Computed values

Formula & Space group & Case & Method & Remark & Result & expt. \\
\hline
calcite-type AlBO$_3$ & R$\bar{3}$c, rhombohedral & - & an optimally tuned hybrid (PBE-based) & - & min. direct gap minus E$_g$ (optimally tuned hybrid DFT) 0.11 eV; tuned short-range Hartree–Fock exchange fraction 35.0 %; ⟨r²⟩ − ⟨r⟩² of the Wannier function used for tuning 0.81 Å² & - \\
Zr5Ti7O24 & Pc & interstitial Cl & r2SCAN, against HSE06's band edges & - & donor ionization energy 2.97 eV; E$_A$ − E$_V$ 1.86 eV; trap depth of the deepest defect level, relative to the nearest band edge 1.86 eV & - \\
ZnSc$_2$O$_4$ spinel & - & - & r2SCAN+rVV10 & - & shear modulus of elasticity 80 GPa; Young's modulus E 207 GPa & - \\
(110)-oriented Ru$_2$TiSi surface & Fm$\bar{3}$m, cubic & slab: large & RPBE & - & RPBE-calculated hydrogen adsorption energy ΔE_H* -0.614 eV & - \\
YBO$_3$ & Pnma, orthorhombic & - & r2SCAN & - & bulk modulus 132 GPa & YBO3 (monoclinic pseudo-vaterite, C2/c): bulk modulus 164 GPa (high-pressure powder XRD) \\
Bi$_2$O$_2$Te & I4/mmm, tetragonal & - & HSE06 & - & computed VBM–CBM gap 0.3 eV & - \\
Zr2Be3Si & Fmmm & (110) surface & r2SCAN & - & work function Φ 4.0 eV & - \\
LiMoO$_2$ & P$\bar{1}$, triclinic & - & r2SCAN & - & heat of formation -2.1 eV atom⁻¹ & - \\
ZrMoN & P4/nmm & (001) surface & r2SCAN & - & E$_{ad}$ of H using r²SCAN 0.48 eV; r2SCAN E$_{ad}$(OH) -0.821 eV; r²SCAN adsorption energy difference ΔE_H − ΔE_OH 1.31 eV & - \\
GaZr$_6$N$_4$ & Cmcm, orthorhombic & - & PBEsol & - & mass density 7.26 g/cc; E$_{hull}$ (compound itself excluded from the hull) 30 meV per atom; total DOS at the Fermi energy 0.40 per eV per atom & - \\
(100)-oriented Fe$_7$Ga$_3$ surface & C2/m, monoclinic & - & r2SCAN & - & surface energy σ 1.8 J m⁻² & - \\
ZrPdSi & Pnma, orthorhombic & - & PBEsol & - & volume 16 Å³ per atom & - \\
HgGaSbTe & R3m, rhombohedral & - & r2SCAN & - & mass density 6.76 g/cc; E$_{hull}$ (compound itself excluded from the hull) 10 meV per atom; cohesive energy of the solid 2.23 eV atom⁻¹ & - \\
Cr2P5O16 & P2/c & - & r2SCAN & - & volume 13 Å³ per atom & - \\
CaZn$_2$N$_2$ & P$\bar{3}$m1, trigonal & - & an optimally tuned hybrid (PBE-based, with a spin-orbit correction) & - & min. direct gap minus E$_g$ (optimally tuned hybrid DFT) 0.00 eV & - \\
KAlTe2 & C2/c & (111) surface & r2SCAN+rVV10 & - & surface energy σ 0.4 J m⁻² & - \\
SrPd2Si2 & I4/mmm & - & r2SCAN & - & mass density 6.39 g/cc; E$_{hull}$ (compound itself excluded from the hull) -12 meV per atom; cohesive energy of the solid 4.63 eV atom⁻¹; total DOS at the Fermi energy 0.54 per eV per atom & - \\
Sc$_3$TaN$_4$ & P6$_3$/mmc, hexagonal & - & r2SCAN & - & bulk modulus 252 GPa & - \\
Ca$_2$PdZn & R3m, rhombohedral & - & r2SCAN+rVV10 & - & shear modulus of elasticity 12 GPa; Young's modulus E 32 GPa & - \\
Sr4V4O11 & Pm & - & r2SCAN & with most of the surface rearranged & elongation of the Wulff polyhedron 1.02; ECS flatness 1.13; Wulff area ratio A$_{hkl}$/A$_{total}$ for the dominant form 22 %; surface energy weighted by Wulff facet area fractions 1.017 J m⁻²; 5 nm particle formation energy -2.846 eV atom⁻¹ & - \\
PrRhAl & Pnma, orthorhombic & - & r2SCAN & - & volume 21 Å³ per atom & - \\
Sr3Ga2As4 & C2/c & - & r2SCAN+rVV10 & - & elongation of the Wulff polyhedron 1.12; ECS flatness 1.085; Wulff area ratio A$_{hkl}$/A$_{total}$ for the dominant form 27 %; surface energy weighted by Wulff facet area fractions 0.69 J m⁻²; 5 nm particle formation energy -0.910 eV atom⁻¹; sphericity (Wulff construction) 0.92 & - \\
La4Co3O9 & Pnma & - & r2SCAN & - & net magnetic moment μ 0.0 μB/atom & - \\
orthorhombic Y2TiO5 & Pnma & - & PBEsol & - & surface energy weighted by Wulff facet area fractions 0.98 J m⁻²; Wulff area ratio A$_{hkl}$/A$_{total}$ for the dominant form 52 %; ECS flatness 1.25; elongation of the Wulff polyhedron 1.12; sphericity (Wulff construction) 0.86; 5 nm particle formation energy -3.415 eV atom⁻¹ & - \\
MnCo5Ga6 & Immm & (123) surface & r2SCAN & - & E$_{ad}$ of H using r²SCAN -0.33 eV; E$_{ad}$ of S using r²SCAN -1.55 eV; E$_{ads}$(H) − E$_{ads}$(S) (r2SCAN) 1.22 eV & - \\
RbSeS$_4$ & P$\bar{1}$, triclinic & - & r2SCAN+rVV10 & - & heat of formation -0.4 eV atom⁻¹ & - \\
Ba2CdO3 & C2/c & - & r2SCAN & - & bulk modulus 66 GPa & - \\
MnAlCl$_6$ & C2, monoclinic & - & HSE06 & - & computed VBM–CBM gap 1.5 eV & - \\
sulvanite-type Cu$_3$VSe$_4$ & - & - & r2SCAN & - & mass density 5.32 g/cc; cohesive energy of the solid 3.88 eV atom⁻¹ & - \\
N$_2$O$_4$ & P2$_1$/c, monoclinic & - & r2SCAN+rVV10 & - & volume 12 Å³ per atom & volume 13.54 Å³/atom (228 K, diffraction) \\
trigonal GeSb$_4$Te$_7$ & - & cobalt in an interstitial position (Co$_{\mathrm{i}}$) & r2SCAN+rVV10, against HSE06's band edges & - & donor ionization energy 0.26 eV; E$_A$ − E$_V$ 0.25 eV; trap depth of the deepest defect level, relative to the nearest band edge 0.25 eV & - \\
UNi4In & F-43m & - & r2SCAN & - & volume 14 Å³ per atom & - \\